First-principles data

| Crystal | Symmetry | Method | Remark | Atomic volume [Å^3/atom] | measured |
|---|---|---|---|---|---|
| AgTaO3 | R3c | LDA | - | 11.6 | volume = 12.10 Å³/atom (diffraction) |
| vacancy-ordered double perovskite rubidium hexabromotellurate | Fm-3m | HSE06+D3 | - | 33.2 | - |
| Au₂Nb | P6/mmm | PET-OMat (a learned potential that was trained on PBE), at its own relaxed structure and not DFT's | - | 17.5 | volume = 16.69 Å³/atom (diffraction) |
| PtHg | P4/mmm | HSE06+D3 | - | 16.7 | volume = 16.88 Å³/atom (diffraction) |
| InPS4 | I-4 | revTPSS | - | 24.9 | volume = 23.87 Å³/atom (diffraction) |
| thallium lead iodide (TlPbI₃) | Cmcm | optB86b-vdW | - | 40.8 | volume = 40.81 Å³/atom (diffraction) |
| Fe₂BaSe₃ | Pnma | revPBE+D3 | - | 23.4 | volume = 24.50 Å³/atom (5 K, diffraction) |
| alpha-MnS | Fm-3m | PBE | - | 16.9 | volume = 17.82 Å³/atom (diffraction) |
| Li2SiO3 | Cmc21 | PET-MAD (a learned potential that was trained on r2SCAN), at its own relaxed structure and not DFT's | - | 9.7 | volume = 9.83 Å³/atom (298 K, diffraction) |
| RbPSe6 | Pca21 | BEEF-vdW | - | 32.7 | volume = 28.92 Å³/atom (293 K, diffraction) |
| CdCs₂Ge₃S₈ | P2₁2₁2₁ | HSE06+D3 | - | 27.0 | volume = 28.32 Å³/atom (293 K, diffraction) |
| Heusler AlZrPd₂ | - | rVV10 | - | 17.2 | - |
| alpha-Bi₂O₅Se | - | PBE0 | - | 16.5 | volume = 15.91 Å³/atom (293 K, diffraction) |
| Bi4GeTe7 | P-3m1 | HSEsol | - | 32.5 | - |
| iron aluminate spinel | - | rVV10 | - | 10.0 | volume = 9.69 Å³/atom (diffraction) |
| monoclinic hafnia | P2₁/c | revPBE+D3 | - | 11.6 | volume = 11.53 Å³/atom (diffraction) |
| α-potassium hydrogen difluoride | - | revPBE+D3 | - | 14.3 | volume = 13.68 Å³/atom (diffraction) |
| CaC2-type cerium dicarbide | - | PET-OMATPES (a learned potential that was trained on r2SCAN), at its own relaxed structure and not DFT's | - | 15.7 | volume = 16.21 Å³/atom (diffraction) |
| copper aluminate spinel | - | vdW-DF3-opt2 | - | 9.5 | volume = 9.33 Å³/atom (diffraction) |
| Heusler GaVNi₂ | - | BEEF-vdW | - | 12.4 | volume = 12.23 Å³/atom (diffraction) |
| cubic potassium zinc fluoride | - | PBE+D3 | - | 13.7 | volume = 13.29 Å³/atom (diffraction) |
| CsInCl3 | I4/m | vdW-DF-cx | - | 31.4 | - |
| Co₂Na₇O₆ | C2/c | r2SCAN+rVV10 | - | 13.8 | volume = 14.47 Å³/atom (diffraction) |
| barium zinc tungstate (Ba₂ZnWO₆) | Fm-3m | r2SCAN0 | - | 13.2 | volume = 13.37 Å³/atom (diffraction) |
| tungsten tetraboride (WB₄) | P6₃/mmc | HSE06 | - | 8.2 | - |
| L12 FeNi3 | Pm-3m | LDA | - | 10.2 | volume = 11.14 Å³/atom (diffraction) |
| Nb₂Tl₄S₁₁ | P-1 | rev-vdW-DF2 | - | 25.7 | volume = 25.44 Å³/atom (diffraction) |
| 1T-vanadium diselenide | P-3m1 | HSE06+D3 | - | 19.0 | - |
| AgSbO3 | Fd-3m | r2SCAN+D3 | - | 13.5 | volume = 13.44 Å³/atom (298 K, diffraction) |
| neodymium hexaboride (NdB₆) | Pm-3m | r2SCAN-L | - | 10.1 | volume = 10.05 Å³/atom (diffraction) |
| Cs₂Sb | Pnma | AM05 | it relaxed far from the starting structure | 49.0 | volume = 46.27 Å³/atom (diffraction) |
| lithium trihydrogen selenite (Li(H₂SeO₃)(HSeO₃)) | Pc | r2SCAN+rVV10 | - | 10.4 | volume = 10.82 Å³/atom (diffraction) |